Calculated properties

When Ti2Cd (I4/mmm, No. 139) (+0.8% (001) biaxial strain) is calculated with vdW-DF-C09, the average volume per atom is 17.8 Å3/atom. As measured, unstrained Ti2Cd (I4/mmm) has a volume of 18.36 Å³/atom (diffraction).

We ran PBE on Hf2Ge (I4/mcm, No. 140) and found that its average volume per atom is 19.6 Å3/atom.